Compound & Symmetry & Case & observed & Method & Volume [Å³/atom] \\
\hline
CaTi2VSb4 & Fmmm & - & - & r2SCAN & 22 \\
HgIn2GaSnP5 & C2 & - & - & r2SCAN+rVV10 & 24 \\
CdIn3GeN5 & P2_1 & - & - & r2SCAN & 15 \\
Mg3Sc5N7 & R3m & - & - & r2SCAN & 12 \\
Zn3B4O9 & Cmm2 & - & - & HSE06 & 8 \\
Ca7LaCr7SiO32 & I222 & - & - & r2SCAN+U & 14 \\
Ti5CN3 & R3 & - & - & PBEsol & 10 \\
Cd4SiS4Cl4 & F-43m & - & - & r2SCAN+rVV10 & 22 \\
GeP2S6 & R3 & - & - & r2SCAN+rVV10 & 21 \\
RbY10O10 & I4/mmm & - & - & r2SCAN+rVV10 & 23 \\
Sr2ZnWO6 (strontium zinc tungstate) & P2_1/c & - & volume = 12.52 Å³/atom (diffraction) & r2SCAN & 13 \\
Pd3S2 & R32 & - & - & r2SCAN & 17 \\
ZnTaN2 & P3m1 & - & - & r2SCAN & 11 \\
AcN2 & P3121 & no spin & - & r2SCAN & 16 \\
Bi2SiS4 & Ccce & - & - & r2SCAN+rVV10 & 24 \\
RbCuZrS3 & Cmcm & - & - & r2SCAN & 23 \\